DFT results

- barium monogermanide (Cmcm): r2SCAN+rVV10 calculated band gap 0.00 eV
- Ti2GeSi3 (C222_1): r2SCAN heat of formation -0.47 eV/atom
- Nd4TiSn3O14 (R-3m): r2SCAN theoretical density 6.83 g/cc, decomposition energy (negative if stable) 16 meV/atom
- NiIn8Ga7Sb16 (Fmm2): r2SCAN+rVV10 net spin moment 0.00 μB/atom
- HgGa4Sb4Te (R3m), interstitial hydrogen atom: the study of a defect in DD-RSH-CAM (with r2SCAN's lattice and size correction) E_f(H_i⁺) at the VBM (DD-RSH-CAM, relative to H2 gas) 1.40 eV
- CuIn5Se4S4 (F-43m): the study of doping limits (r2SCAN, against HSE06's band edges) EC − EF at the n-type doping limit -0.35 eV
- ScMoO2 (C2/c): r2SCAN+U theoretical density 5.14 g/cc, decomposition energy (negative if stable) 277 meV/atom
- (10-1) Ca13Al14 surface (C2/m): r2SCAN WF 2.71 eV
- CrGe7As8Te20 (P1): HSE06 calculated band gap 0.50 eV
- Ta3Ge2 (P4/mbm): PBEsol theoretical density 14.06 g/cc, decomposition energy (negative if stable) 74 meV/atom, electronic DOS g(EF) 0.62 per eV per atom
- (021) Ca2InN surface (Cmcm): r2SCAN surface energy σ 0.79 J m⁻²
- TcCo2Al4 (R-3m): r2SCAN heat of formation -0.35 eV/atom
- UHfNb2C4 (R3m): r2SCAN atomic volume 12.4 Å3/atom
- Mg2CdTe3 (Cc): HSE06+D3 heat of formation -0.80 eV/atom
- (001) UFeGa5 surface (P4/mmm): r2SCAN surface energy σ 1.37 J m⁻²
- (111) Fe3Ir surface (Fm-3m): r2SCAN surface energy σ 2.59 J m⁻²
- Sr2ZrO4 (Pbam): r2SCAN atomic volume 15.0 Å3/atom
- Ca3Cu3Ga8 (Immm): r2SCAN+rVV10 net spin moment 0.00 μB/atom
- V5Sb4 (I4/m): r2SCAN net spin moment 0.64 μB/atom
- Pd6CuTe (Fm-3m): r2SCAN heat of formation -0.12 eV/atom
- NiGeO3 (R-3): HSE06 atomic volume 9.6 Å3/atom
- Zn2Sn2As3N (C2), interstitial chlorine atom: r2SCAN (remark: with the framework broken) E_bind (single Cl interstitial) -0.73 eV
- (101) Ag2Al2TeSe3 surface (C2): the study of adsorption in HSE06+D4 (starting from r2SCAN+rVV10's structures) ΔE_S* (HSE06+D4) 0.02 eV
- NaPH2 (C2/c): r2SCAN+rVV10 modulus of rigidity 8 GPa, Young's modulus (Y) 22 GPa
- CrCu63 (Fm-3m): revTPSS calculated band gap 0.00 eV
- (211) Hf3Si surface (P4_2/n): r2SCAN WF 4.14 eV
- NbWS4 (Pm): r2SCAN+rVV10 heat of formation -1.06 eV/atom
- Rb3Sn4 (Immm): r2SCAN bulk modulus B0 17 GPa
- cubic pyrochlore cadmium niobate: r2SCAN+rVV10 atomic volume 12.6 Å3/atom [experiment: volume = 12.67 Å³/atom (diffraction)]
- Bi3ScO6 (R-3), interstitial Ag: r2SCAN, against HSE06's band edges EC − ED 0.92 eV, acceptor level above the VBM 2.55 eV, deepest defect energy level (above the VBM or below the CBM, whichever is closer) 0.92 eV
- CaNi6Zn6 (Immm): r2SCAN average vacancy-set energy 1.10 eV
- La4Se7S (P1): G0W0 with spin-orbit coupling calculated band gap 0.75 eV